Simulation summary

monoclinic Ti4Fe11O20 in No. 15 was studied in r2SCAN+U, where its density equals 4.83 g/cm³ and its energy above competing phases equals 14 meV/atom.
Within DFT-r2SCAN, tetragonal MnCo2Si in No. 123 is found to have a volume of 11 Å³/atom. Measurements on MnCo2Si (Fm-3m) find a volume of 11.09 Å³/atom (diffraction).
Within r2SCAN+U, NiCr3O6 in R3 is found to have a density of 5.36 g/cm³ and an energy above competing phases of 28 meV/atom.
Within DFT-r2SCAN, tetragonal IrMn2 in No. 139 is found to have a volume of 14 Å³/atom.
orthorhombic HoBaLi3O4 in No. 62 was studied in DFT-r2SCAN (remark: 4f moments left out), where its net magnetic moment equals 0.0 μB/atom.
Rb3VS4 in I-43m was studied in r2SCAN+rVV10, where its density equals 2.97 g/cm³, its energy above competing phases equals 73 meV/atom and its cohesive energy equals 3.80 eV/atom.
trigonal Nb2CrLi2S6 in No. 164 was studied in r2SCAN+rVV10, by a search for non-collinear orders, where its net moment with spins free to turn equals 0.00 μB per formula unit.
Within r2SCAN+rVV10, Si2Sb2Te in P-3 is found to have a formation energy of 0.0 eV/atom.